DFT results

We ran r²SCAN on Sn₂CuAg₅ (Pmm2) (+3% uniaxial deformation along [100]) and found that its maximum first-shell bond length around copper is 2.975 Å and its average transverse strain is -1.098 %.

We ran MACE-MPA-0 (machine-learned potential) on ScGa2AlO6 (R3) (remark: without LO-TO splitting) and found that its highest-frequency Γ mode without LO–TO splitting is 656 1/cm.

When InGa₂P₂Sb (P3m1) is calculated with GGA-PBE, the lowest optical phonon frequency at Γ (imaginary shown as negative) is 44.02 1/cm.

We ran SevenNet-0+D3(BJ) (machine-learned potential) on GaS (P6̄m2) and found that its average volume per atom is 21.4 Å^3/atom. Experiment gives GaS (P63/mmc) a volume of 21.57 Å³/atom (diffraction).

We ran PW91 on a two-dimensional crystal of ReSSe and found that its average DOS within approximately ±0.2 eV of the Fermi level is 0.787 states/eV per atom.

We ran PET-OMat-S (machine-learned potential) on GaInP₂ (P3m1) and found that its elastic stiffness constant C44 is 31.67 GPa, its νH is 0.261, its theoretical Vickers hardness (Hv, empirical model) is 5.622 GPa, its longitudinal sound velocity vl (polycrystalline) is 5.155 km s⁻¹, its vt (polycrystal) is 2.933 km s⁻¹ and its Debye temperature ΘD from the average sound velocity is 338.2 K.

When TiCuKN₂ (P4̄m2) (biaxial ε∥ = +1%, (001) plane) is calculated with GGA-PBEsol, the lowest optical phonon frequency at Γ (imaginary shown as negative) is 89.27 1/cm.

We ran PBE+D3(BJ) on B-Nb₂O₅ and found that its a-axis lattice constant is 12.82 Å, its unit cell dimension b is 4.894 Å, its c is 5.577 Å, its density ρ is 5.213 g/cm3 and its ∠(a, c) of the conventional cell is 104.6 degrees. Experimentally, it has a = 12.73 Å (crystal structure determination, on the paper's own axes) and a density of 5.29 g/cm³ (B, X-ray).

We ran GGA-PBE on CdZnBe₁₀O₁₂ (P1) (remark: doubtful) and found that its harmonic mean of the directional hole effective masses is 1.753 mₑ.

When rutile VO₂ (+1% uniaxial deformation along [100]) is calculated with GGA-PBEsol, the average DOS within approximately ±0.2 eV of the Fermi level is 0.506 states/eV per atom, the spin polarization P close to the Fermi level is 82.40 %, the maximum local spin moment is 0.800 μ_B, the strain energy per atom is 0.436 meV/atom and the uniaxial tensile stress (negative in compression) is 1.488 GPa.

When Mg10SSe8Te (Cm) is calculated with PET-MAD-S 1.6 (machine-learned potential), the average volume per atom is 26.6 Å^3/atom.

We ran optB86b-vdW on Cr₃B₄ (Immm) (biaxial ε∥ = +3%, (100) plane) and found that its average DOS within approximately ±0.2 eV of the Fermi level is 0.689 states/eV per atom, its strain energy per atom is 27.78 meV/atom and its direction-averaged in-plane stress σip (positive for tension) is 18.19 GPa.

We ran PET-OMAD-S (machine-learned potential) on Pd₅B (I4/mmm) (+2.4% [110] uniaxial strain, lateral dimensions fixed) and found that its strain energy per atom is 6.782 meV/atom and its uniaxial tensile stress (negative in compression) is 6.443 GPa.

When Heusler SnNi₂Mn (+1% uniaxial deformation along [110]) is calculated with GGA-PBEsol, the average volume per atom is 13.3 Å^3/atom. As measured, unstrained SnNi2Mn (Fm-3m) has a volume of 13.91 Å³/atom (diffraction).

When Ga₂Sc₃N₅ (I4/mmm) (biaxial ε∥ = -1.2%, (001) plane) is calculated with PET-OMat-S+D3(BJ) (machine-learned potential), the average volume per atom is 10.5 Å^3/atom.

When Ni₂LuSi₂ (I4/mmm) (biaxial ε∥ = -3%, (001) plane) is calculated with PET-MAD-S 1.6 (machine-learned potential), the strain energy per atom is 16.48 meV/atom and the direction-averaged in-plane stress σip (positive for tension) is -6.374 GPa.